According to PBEsol, a nanosheet of W2MoS3Se3 (remark: doubtful) has an ionization potential of 5.3 eV. At the rev-vdW-DF2 level, a sheet of HfSn2S5Se (Cm) (2 layers) (remark: doubtful) shows an ionization potential of 6.3 eV. According to HSE06@PBE, AlB2N3(11-20) surface (P3m1) (8.2-Å-thick slab) has an ionization potential of 6.2 eV. At the RPBE level, ScInN2(010) surface (Pmmn) (9.0-Å-thick slab) shows an ionization potential of 3.9 eV. At the HSE06 level, LaCuOSe(100) surface (P4/nmm) (4.0-Å-thick slab) shows an ionization potential of 4.6 eV. According to PBE+D3(BJ), GaAl2P2As(010) surface (Imm2) (17.8-Å-thick slab) has an ionization potential of 5.2 eV. According to rev-vdW-DF2, a sheet of WS2 (P63/mmc) (3 layers) has an ionization potential of 5.3 eV. In experiments on WS2 (R3m), the ionisation energy is 5.74 eV (film, 1 layer). At the PBE level, SrI2(001) surface (Pnma) (4.3-Å-thick slab) shows an ionization potential of 6.4 eV. At the HSE06 level, a slab model of the (111) surface of Cs2GeCl6 (~11 Å thick, outermost Cs replaced by Ag) shows an ionization potential of 8.1 eV. At the PBEsol+D3(BJ) level, the (010) surface of LiInSe2 (Pna21) (8.4 Å film) shows an ionization potential of 6.0 eV. At the PBE+D3(BJ) level, a sheet of W5S6Se4 (Cm) (1 layer) shows an ionization potential of 5.4 eV. According to LDA, zinc-blende AlN(110) surface (7.8-Å-thick slab) has an ionization potential of 5.7 eV. When AlN (P63mc) is measured, the ionisation energy is 9.5 eV (air-exposed epitaxial film, unchanged after sputter and anneal, synchrotron ARUPS). At the HSE06@PBE level, a slab model of the (11-20) surface of Cd2PCl (slab thickness of about 9 Å, surface indexed in the ordered cell) shows an ionization potential of 5.8 eV. According to PBE+D3(BJ), a nanosheet of CdI2-type NiO2 (2 monolayers) has an ionization potential of 8.0 eV. According to LDA, a nanosheet of ZrTi2SnS8 (Pm) (2 monolayers) has an ionization potential of 6.2 eV. According to PBE, a nanosheet of WTe2 (R3m) (layer count 1) has an ionization potential of 4.7 eV.